DFT results

Q: What does TASK give for rhombohedral NaInS<sub>2</sub> (sodium indium sulfide) [#166]?
A: The electron effective mass is 0.49 m_e.

Q: What does PET-OMAD-S (machine-learned potential) give for B1 PbS ((001) plane strained biaxially by +1.5%)?
A: The volume per atom is 26.4 A^3/atom.
Measurements on unstrained PbS (Fm-3m) find a volume of 25.86 Å³/atom (120 K, diffraction).

Q: What does GFN1-xTB (tight binding) give for cubic ordered Sn<sub>0.5</sub>Ge<sub>0.5</sub> [#216] ((001) plane strained biaxially by -3%)?
A: The volume per atom is 27.6 A^3/atom.

Task: estimate the DFT-r2SCAN result for tetragonal ZrWAl<sub>6</sub> intermetallic [#123].
Answer: electronic DOS in a window of about ±0.2 eV centered on the Fermi energy 0.292 states/eV per atom, Voigt–Reuss–Hill shear modulus 100.9 GPa, VRH Young's modulus 240.9 GPa, elastic tensor component C<sub>11</sub> 227.2 GPa, elastic tensor component C<sub>12</sub> 117.3 GPa and elastic tensor component C<sub>13</sub> 55.17 GPa